trigonal TeBiCl [P3m1] was studied in rev-vdW-DF2, where its energy of formation equals -0.65 eV/atom. As measured, TeBiCl (P63mc) has a formation enthalpy of -165 kJ/mol (give or take 0.023, at 298 K, from vapour pressures).
Within PET-OMat-S (machine-learned potential), InAl3SbAs3 [P1] is found to have an energy of formation of -0.32 eV/atom.